{"formula": "NbMoN2", "sg": "Pmm2", "xc": "MACE-MPA-0 (machine-learned potential)", "K0 [GPa]": 393}
{"formula": "InGaNSb", "sg": "P3m1", "xc": "PET-OMat-S (machine-learned potential)", "K0 [GPa]": 63}
{"formula": "Ti4PdPt3Ge4", "sg": "P-43m", "xc": "GGA-PBEsol", "K0 [GPa]": 163}
{"formula": "body-centered cubic W", "xc": "r²SCAN", "K0 [GPa]": 320, "experiment": "bulk modulus = 307 GPa"}
{"formula": "rutile TiO2", "xc": "GGA-PBEsol", "K0 [GPa]": 228, "experiment": "bulk modulus = 217.1 GPa (rutile, isotropic polycrystalline average)"}
{"formula": "InScO3", "sg": "R-3c", "xc": "MACE-MPA-0 (machine-learned potential)", "K0 [GPa]": 137}
{"formula": "L12 Pt3Ni", "sg": "Pm-3m", "xc": "DFT-LDA", "K0 [GPa]": 291}
{"formula": "Mg3HgSTe3", "sg": "P3m1", "xc": "PET-OMat-S (machine-learned potential)", "K0 [GPa]": 37}
{"formula": "ordered Na0.5Li0.5AlO2", "sg": "C2221", "xc": "GGA-PBEsol", "K0 [GPa]": 85}
{"formula": "Li3InAs2Mo2O14", "sg": "P-1", "xc": "MACE-MPA-0 (machine-learned potential)", "K0 [GPa]": 67}
{"formula": "HfZr2S6", "sg": "P-3m1", "xc": "PET-MAD-S 1.6+D3(BJ) (machine-learned potential)", "K0 [GPa]": 38}
{"formula": "In2BP2As", "sg": "Imm2", "xc": "GGA-PBEsol", "K0 [GPa]": 80}
{"formula": "face-centered cubic Rh", "xc": "GGA-PBEsol", "K0 [GPa]": 296, "experiment": "bulk modulus = 270.4 GPa (measurement temperature between 1 and 300 K)"}
{"formula": "Cs2NaSbCl6 double perovskite", "sg": "Fm-3m", "xc": "GGA-PBEsol", "K0 [GPa]": 21}
{"formula": "InBNP", "sg": "P3m1", "xc": "GGA-PBE", "K0 [GPa]": 124}
{"formula": "CuAu-ordered Ga2SbAs", "sg": "P-4m2", "xc": "GGA-PBE", "K0 [GPa]": 53}
{"formula": "NiMo2", "sg": "I4/mmm", "xc": "PET-OMat-S (machine-learned potential)", "K0 [GPa]": 217}
{"formula": "rocksalt SnSe", "sg": "Fm-3m", "xc": "DFT-LDA", "K0 [GPa]": 61, "experiment": "SnSe (alpha-SnSe, GeS type, orthorhombic Pnma): bulk modulus = 31.1 GPa (synchrotron powder XRD in DAC)"}
{"formula": "ordered Si0.5Ge0.5", "sg": "P63/mmc", "xc": "r²SCAN", "K0 [GPa]": 82}
{"formula": "InGaBAs3", "sg": "P3m1", "xc": "PET-OMAD-S (machine-learned potential)", "K0 [GPa]": 70}
{"formula": "Ni3Au", "sg": "Pm-3m", "xc": "PET-OMat-S (machine-learned potential)", "K0 [GPa]": 186}
{"formula": "ordered Na0.5Li0.5CoO2", "sg": "P2/m", "xc": "MACE-MPA-0 (machine-learned potential)", "K0 [GPa]": 105}
{"formula": "WN", "sg": "P63/mmc", "xc": "PET-OMat-S (machine-learned potential)", "K0 [GPa]": 382, "experiment": "WN (P-6m2): bulk modulus = 383 GPa"}
{"formula": "YTe", "sg": "F-43m", "xc": "PET-OMAD-S (machine-learned potential)", "K0 [GPa]": 39, "experiment": "YTe (phase not stated): bulk modulus = 67 GPa"}
{"formula": "rocksalt PbTe", "xc": "GGA-PBE", "K0 [GPa]": 40, "experiment": "bulk modulus = 41.1 GPa (NaCl type, single crystal, 298 K, ultrasonic)"}
{"formula": "CuSnO2", "sg": "P4mm", "xc": "PBE+D3(BJ)", "K0 [GPa]": 35}
{"formula": "ordered Ta0.5Nb0.5Te4", "sg": "P422", "xc": "GGA-PBEsol", "K0 [GPa]": 39}
{"formula": "Cu", "sg": "Fm-3m", "xc": "GGA-PBEsol", "K0 [GPa]": 166, "experiment": "bulk modulus = 139 GPa (extrapolated to 0 K)"}
{"formula": "Ta2NbP3", "sg": "P-3m1", "xc": "r²SCAN", "K0 [GPa]": 184}
{"formula": "HfO2", "sg": "Fm-3m", "case": "on the lattice of CeO2", "xc": "DFT-LDA", "K0 [GPa]": 98, "experiment": "unstrained HfO2 (PbCl2 type, Pnma): bulk modulus = 340 GPa"}
{"formula": "MgGeN2", "sg": "R3m", "xc": "AM05", "K0 [GPa]": 127}
{"formula": "simple cubic Bi", "xc": "GGA-PBEsol", "K0 [GPa]": 54, "experiment": "Bi (R-3m): bulk modulus = 31.5 GPa (298 K, isothermal)"}